Calculated properties

- In5AsP4 (#82): r2SCAN+rVV10 calculated E_g 0.87 eV
- Sr2ZnSi2O7 (P-421m): DFT-HSE06 calculated E_g 5.81 eV
- CuGeAsS (#29): DFT-HSE06 calculated E_g 1.01 eV
- GaAl3O6 (#2): an optimally tuned hybrid with spin-orbit coupling calculated E_g 7.26 eV; vs experiment: GaAl3O6 (alloy, R-3c): band gap 7.88 eV (film, XPS energy-loss onset)
- K2Ga4O7 (#162): DFT-r2SCAN calculated E_g 3.83 eV
- KInO2 (#166): DFT-HSE06 calculated E_g 3.73 eV
- Ge3As2Se6 (#166): DFT-HSE06 calculated E_g 0.57 eV
- Ba2InTaO6 (Fm-3m), start: r²SCAN: GW (G0W0 from r2SCAN) calculated E_g 6.38 eV